Calculated properties

At the GFN1-xTB (tight binding) level, In4As3P [Cm] shows a mixing enthalpy with respect to P63mc InP and P63mc InAs of -16.53 meV atom⁻¹.
According to PET-MAD-S 1.6 (machine-learned potential), the (110) surface of ordered CdS<sub>0.5</sub>Se<sub>0.5</sub> [#123] (slab thickness = 5.5 Å) has a surface energy per unit area of 0.28 J/m2.
According to AM05, a neutral V interstitial in ZrVSe4 [Pc] (24-atom cell, from the pure elements) (remark: doubtful: it includes the strain energy of another functional's geometry) has an E<sub>form</sub> of -0.40 eV.
According to DFT (LDA), thortveitite (scandium disilicate) [#12] has a theoretical electronic band gap of 4.41 eV.
At the DFT-PBE level, the (010) surface of B2NAs [Cm] (7.0 Å film) shows a VBM depth below vacuum of 4.87 eV.
At the DFT-PBE level, a slab cut parallel to the (110) plane of TiCo (about 8 Å thick, with aluminum in place of the outermost titanium) shows a work function φ of 4.71 eV.
At the DFT-r2SCAN level, a neutral Sn monovacancy in ordered Sn<sub>0.125</sub>Si<sub>0.875</sub> [#215] (32-atom supercell, Sn-rich conditions) shows an E<sub>form</sub> of 3.56 eV.
Measurements on LaAlO3 (Pm-3m) find a = 3.79 Å (E2_1 (perovskite type), listed as cubic, diffraction). Measurements on LaAlO3 (perovskite, R-3c) find a density of 6.532 g/cm³ (from unit-cell volume). According to DFT-PBEsol, cubic LaAlO3 [Pm-3m] has an a-axis lattice constant of 3.767 Å, a D<sub>calc</sub> of 6.643 g/cm³, an avg. NN distance r<sub>NN</sub> of 2.040 Å and a mean nearest-neighbour (NN) distance of lanthanum for a coordination number of 12 of 2.664 Å.
According to DFT (LDA), the (11-20) surface of PbSnSTe [#160] (slab thickness = 8.8 Å) has a surface energy per unit area of 0.38 J/m2.
At the DFT-PBEsol level, the (001) surface of HfTiO4 [P21] (15.1 Å film) shows an electron affinity of 1.85 eV.
Experiment gives RhGe (Pnma) a formation enthalpy of -110 kJ/mol (by direct synthesis calorimetry). At the DFT-PBE level, B20 rhodium germanide (remark: doubtful: it includes the strain energy of another functional's geometry) shows an E<sub>f</sub> of -0.32 eV/atom.
According to SCAN, the (11-20) surface of Si<sub>2</sub>CGe [#160] (slab thickness = 10.0 Å) (remark: doubtful) has an electronic density of states near the Fermi level (within about 0.2 eV) of 0.278 states/eV per atom.
At the DFT-PBE level, the (10-10) surface of hexagonal FeGe [P6/mmm] (10.0 Å film) shows a surface energy per unit area of 1.44 J/m2.
At the DFT-PBEsol level, a neutral Mo monovacancy (site 2 of 2) in Mo<sub>2</sub>PbCaO<sub>8</sub> [#82] (24-atom supercell, elemental reference states) shows an E<sub>form</sub> of 14.76 eV.
At the SevenNet-l3i5 (machine-learned potential) level, the (110) surface of WMo2 [I4/mmm] (4.4 Å film) shows a surface energy per unit area of 2.52 J/m2.
At the DFT-PBEsol level, the (010) surface of NiPdSi<sub>2</sub> [#26] (slab thickness = 5.8 Å) shows an electronic density of states near the Fermi level (within about 0.2 eV) of 0.570 states/eV per atom.
According to DFT-PBE, the (010) surface of Al<sub>2</sub>GeSiO<sub>7</sub> [#8] (slab thickness = 7.9 Å) (remark: doubtful: it includes the strain energy of another functional's geometry) has a surface energy per unit area of 1.62 J/m2.
At the optB88-vdW level, the (11-20) surface of rhombohedral germanium monotelluride (slab thickness = 10.4 Å) shows a VBM depth below vacuum of 4.75 eV.
According to DFT-PBE, Ta2TiC3 [P-3m1] has a mean atomic volume of 10.9 Å^3/atom.
According to SevenNet-0 (machine-learned potential), Mg8As4Br3Cl [R-3m] has an E<sub>f</sub> of -0.95 eV/atom.
According to rev-vdW-DF2, SnBiSbTe4 [P21/m] has a mean interlayer spacing ⟨d⟩ of 13.91 Å.
At the PBE0@PBE level, a neutral O monovacancy (site 1 of 3) in ordered Ge<sub>0.75</sub>Si<sub>0.25</sub>O<sub>2</sub> [#71] (36-atom simulation cell) shows a theoretical widest band gap in the vicinity of the Fermi level of 3.786 eV and a theoretical energy gap between occupied and unoccupied states of 3.786 eV.
At the vdW-DF2 level, a neutral La interstitial in La2Cl3I3 [Amm2] (24-atom cell) shows a M<sub>tot</sub> per cell of 1.001 μ_B and a largest on-site spin moment of 0.322 μ_B.
At the PBE+D3(BJ) level, InGaSe2 [R3m] (remark: doubtful: the gap is so narrow that the bands may be inverted) shows an electron effective mass of 0.07 m₀.
At the DFT-PBEsol level, Ta3In5 [Im-3m] shows an E<sub>f</sub> of 0.41 eV/atom.
At the DFT-r2SCAN level, the (0001) surface of potassium phosphide [#194] (slab thickness = 5.1 Å) shows an electron affinity of 1.56 eV.
At the DFT (LDA) level, the (001) surface of VTiSi<sub>4</sub> [#13] (slab thickness = 5.8 Å) shows a theoretical electronic band gap of 0.00 eV.
At the DFT-PBEsol level, ordered In<sub>0.75</sub>Ga<sub>0.25</sub>P [#38] (with +2.25% equibiaxial strain applied parallel to (001)) shows an a-axis lattice constant of 4.170 Å, a lattice constant b of 8.345 Å and a unit cell dimension c of 11.26 Å.
According to DFT-PBE, the (100) surface of Ag<sub>4</sub>NaBr<sub>5</sub> [#12] (slab thickness = 17.9 Å) has a VBM depth below vacuum of 6.04 eV.
According to DFT-PBEsol, the (100) surface of ordered In<sub>0.4</sub>Al<sub>0.6</sub>As [#119] (slab thickness = 8.3 Å) has a VBM depth below vacuum of 5.13 eV.
At the DFT-PBEsol level, Zn substituting for Al (next to 6 Al, 3 Ta and 3 Ti) in Ti5TaAl2C4 [P3m1] (12.5% Zn) shows an electronic density of states near the Fermi level (within about 0.4 eV) of 0.337 states/eV per atom.
In experiments on MgTiO3 (R-3), the static permittivity is 16 (ceramic, at 1 MHz). At the DFT (LDA) level, geikielite (MgTiO3) [R-3] shows a static k value of 17.7.